Simulation summary

At the DFT-r2SCAN level, the hafnium fluoride HfF4 (space group #84) shows an energy of formation of -4.08 eV/atom. In experiments on HfF4 (monoclinic, C2/c), the formation enthalpy is -461.4 kcal/mol (298 K).
According to r2SCAN, of the electrons alone, at long wavelengths, NaBF4 (space group #88) has a refractive index of 1.351 and a birefringence of 0.001. Measurements on NaBF4 (ferruccite) find a refractive index of 1.3012 (at 589 nm, orthorhombic).
At the DFT-r2SCAN level, intermetallic LiCa3Al8 (space group #115) shows a net moment of 0.00 μB/atom.
At the derived from a calculation of effective masses (r2SCAN on HSE06+D3's structure, without spin-orbit coupling) level, RbNbOCl4 (space group #5) shows a mean electron mass within the layers in r2SCAN of 1.94 mₑ.
According to DFT-r2SCAN, the bismuth thorium oxide BiTh2O2 (space group #139) has a volume of 21.2 Å³/atom.
At the r2SCAN+rVV10 level, KCaI2Br (space group #63) shows a mean electron mass of 0.65 m_e.
At the r2SCAN+rVV10 level, the lithium tin selenide LiSn2Se3 (space group #63) shows a density of 5.59 g/cm³, an energy above competing phases of 27 meV/atom, a cohesive energy of 3.46 eV/atom and a states at Fermi level of 0.31 per eV per atom.
At the r2SCAN+rVV10 level, Ag3AsI6 (space group C2/m) shows a density of 6.10 g/cm³, an energy above competing phases of 20 meV/atom and a cohesive energy of 2.35 eV/atom.
According to linear response in PBEsol, intermetallic NaSrAu4 (space group #44) has an electron-phonon coupling λ of 0.26.
According to rev-vdW-DF2, the hafnium telluride HfTe3 (space group #12) has a density of 8.12 g/cm³, an energy above competing phases of 205 meV/atom and a states at Fermi level of 0.29 per eV per atom.
At the DFT-r2SCAN level, K2NaB3O6 (space group #15) shows a calculated band gap of 5.07 eV.
According to r2SCAN+rVV10, the copper telluride CuTe (space group #129) has a volume of 22.7 Å³/atom. In experiments on CuTe (Pmmn), the volume is 21.37 Å³/atom (diffraction).